compound & symmetry & case & functional & remark & electron work function [eV] & experimental value \\
\hline
rhombohedral BaPb$_{3}$ & No. 166 & (0001) slab, 14.2 Å thick film & PBE+D3(BJ) & - & 3.20 & - \\
Nb2C & - & (10-10) film, about 8 Å thick & r2SCAN meta-GGA & - & 3.26 & - \\
tetragonal NbP & No. 109 & (110) slab, 7.1 Å thick film & r2SCAN meta-GGA & - & 3.89 & - \\
NaCl-type ScSe & - & (001) slab, 10.8 Å thick film & DFT (PBEsol) & - & 3.31 & - \\
hexagonal Mg$_{5}$In & No. 189 & (10$\bar{1}$0) slab, 4.8 Å thick film & revPBE & - & 2.96 & - \\
orthorhombic TaNb$_{2}$CN$_{2}$ & No. 44 & (010) slab, 8.8 Å thick film & DFT (PBEsol) & - & 3.26 & - \\
orthorhombic CoPtGeSi & No. 26 & (010) slab, 18.1 Å thick film & DFT (PBE) & - & 4.63 & - \\
tetragonal LuNi$_{2}$B$_{2}$C & No. 139 & (100) slab, 6.9 Å thick film & r2SCAN meta-GGA & - & 4.30 & - \\
ZrTi2N2O & I4mm & (110) surface, 6.6 Å film & r2SCAN meta-GGA & - & 2.19 & - \\
AuAg & P-6m2 & (11-20) surface, 8.6 Å film & DFT (PBE) & - & 4.53 & - \\
Sr$_{2}$AuC & - & film, in (001) orientation,, thickness ≈ 10 Å, As substituted for the outermost Au & DFT (PBE) & - & 2.71 & - \\
HfSe$_{2}$ & - & P dopant on a Se site in a sheet, doped with 5.56% phosphorus & DFT (PBEsol) & - & 5.46 & - \\
Hf$_{2}$Au & - & film, in (110) orientation,, ~9 Å thick & optB88-vdW & - & 3.58 & - \\
orthorhombic Mg$_{2}$HgZnO$_{4}$ & No. 38 & (010) slab, 4.0 Å thick film & r2SCAN meta-GGA & doubtful: the cells may differ in a second way, such as a distortion that only some of them made, so their differences needn't come from the stated change & 4.85 & - \\
orthorhombic Ru$_{2}$Si & No. 62 & (100) slab, 7.9 Å thick film & DFT (PBEsol) & - & 4.54 & - \\
Pt3In2 & P63/mmc & (0001) surface, 6.9 Å film & r2SCAN meta-GGA & - & 4.72 & - \\
GeSb2SeTe3 & - & Bi substituting for Te (next to 3 Ge) in a sheet, 1 in 12 & DFT (PBEsol) & doubtful & 4.31 & - \\
rhombohedral Ca$_{2}$N & No. 166 & (11$\bar{2}$0) slab, 3.6 Å thick film & DFT (PBEsol) & doubtful & 2.09 & Ca2N (R-3m): work function 3.5 eV (photoemission) \\
NiAs & - & film, in (11$\bar{2}$0) orientation,, thickness ≈ 7 Å, Cr substituted for the outermost Ni & DFT (PBEsol) & - & 4.59 & - \\
1T-NiTe$_{2}$ & No. 164 & (11$\bar{2}$0) slab, 3.9 Å thick film & r2SCAN meta-GGA & - & 4.46 & NiTe2 (P-3m1): work function 4.5 eV (single crystal, (0001) face, 300 K, low-energy cutoff in two-photon photoemission) \\
PtNi2 & Immm & (100) surface, 5.3 Å film & DFT (PBE) & - & 4.80 & - \\
orthorhombic Ti$_{2}$Ni$_{2}$GeSi & No. 31 & (100) slab, 7.3 Å thick film & DFT-LDA & - & 4.69 & - \\
AgCuSn & - & film, in (001) orientation,, ~13 Å thick & DFT (PBEsol) & - & 4.43 & - \\
monoclinic HgPb$_{2}$Sn & No. 8 & (010) slab, 3.4 Å thick film & DFT (PBE) & - & 3.97 & - \\